Compound	Space group	Case	Method	Remark	Result	measured
SmZn5	P6/mmm	compare: unasked	DFT-LDA	4f levels left out	V_0 (LDA) 15.89 Å³/atom; E_f (LDA) -0.331 eV atom⁻¹	volume = 17.68 Å³/atom (diffraction)
trirutile nickel(II) antimonate	-	-	r2SCAN+rVV10	-	ΔH_f -1.6 eV atom⁻¹	-
Hf2LaO6Rb	Amm2	-	HSEsol	-	calculated electronic band gap 5.0 eV	-
InLuPt2	Fm-3m	-	r²SCAN	-	compression modulus 146 GPa	-
MgMn2NaO4	P-1	-	r2SCAN+U	-	net spin moment 0.0 Bohr magnetons per atom	-
ordered Na3.5Li0.5GeO4	P-1	-	r²SCAN	-	net spin moment 0.0 Bohr magnetons per atom	-
ordered ZnHf0.5Ti0.5N2	Pc	-	HSE	-	cell volume per atom 11 Å³/atom	-
AgBaS2	C2/m	-	HSE	-	net spin moment 0.0 Bohr magnetons per atom	-
Cs2AgTeCl	P63/mmc	-	r²SCAN	-	net spin moment 0.0 Bohr magnetons per atom	-
Ba3I3Sb	I4132	-	r2SCAN+rVV10	-	calculated density 4.44 g/cc; cohesive energy (E_coh) 3.81 eV atom⁻¹	-
KB(OH)4	I4cm	-	r2SCAN+rVV10	-	net spin moment 0.0 Bohr magnetons per atom	-
HfOSe	P213	-	r2SCAN+rVV10	-	calculated density 9.38 g/cc; energy relative to competing phases 46 meV atom⁻¹; cohesive energy (E_coh) 6.74 eV atom⁻¹	-
Cu4Fr5O9	Immm	-	r²SCAN	-	maximum magnetic moment on an individual atom 0.88 μB; spontaneous magnetization 0.00 T; energetic preference for ferromagnetism over the lowest-lying alternative ordering -67 meV per magnetic atom	-
defect chalcopyrite ZnGa2Se4	I-4	-	HSEsol	-	calculated electronic band gap 2.5 eV	band gap = 2.2 eV (defect chalcopyrite, 298 K, approximate)
PdSSe	P212121	-	r2SCAN+rVV10	-	exfoliation energy normalised by in-plane area 26.3 meV/Å²	-
Cu2H2O4Pb	Cc	-	r²SCAN	-	net spin moment 0.0 Bohr magnetons per atom	-